{"formula": "InGaAlN3", "sg": "Cm, No. 8", "case": "(010) slab, film thickness 9.7 Å", "xc": "DFT-PBEsol", "ionization energy [eV]": 5.51}
{"formula": "ordered AlAs0.5Sb0.5", "sg": "R3m, No. 160", "case": "(11-20) slab, film thickness 10.5 Å", "xc": "DFT-PBEsol", "ionization energy [eV]": 4.99}
{"formula": "4H-SnS2", "sg": "P63mc", "case": "sheet, 2 layers", "xc": "DFT (LDA)", "ionization energy [eV]": 6.87, "observed": "SnS2 (P-3m1): ionisation energy 6.44 eV (single crystal, 300 K, slight surface contamination, possible band bending, XPS)"}
{"formula": "In6Te3SeS2", "case": "sheet", "xc": "DFT-PBE", "remark": "doubtful", "ionization energy [eV]": 5.59}
{"formula": "ordered Sn0.2Ge0.8S0.2Te0.8", "sg": "Cm, No. 8", "case": "(010) slab, film thickness 4.2 Å", "xc": "HSE06@PBE", "ionization energy [eV]": 5.04}
{"formula": "zinc-blende ZnSe", "sg": "F-43m", "case": "(110) surface, 10.0 Å film", "xc": "TPSS", "ionization energy [eV]": 5.70, "observed": "ionisation energy 6.82 eV ((110) face)"}
{"formula": "In2GaSb3", "sg": "I-4m2", "case": "(100) surface, 6.9 Å film", "xc": "DFT-PBE", "ionization energy [eV]": 4.56}
{"formula": "ordered PbSe0.8Te0.2", "sg": "C2/m, No. 12", "case": "(100) slab, film thickness 18.9 Å", "xc": "HSE06@PBE", "ionization energy [eV]": 4.75}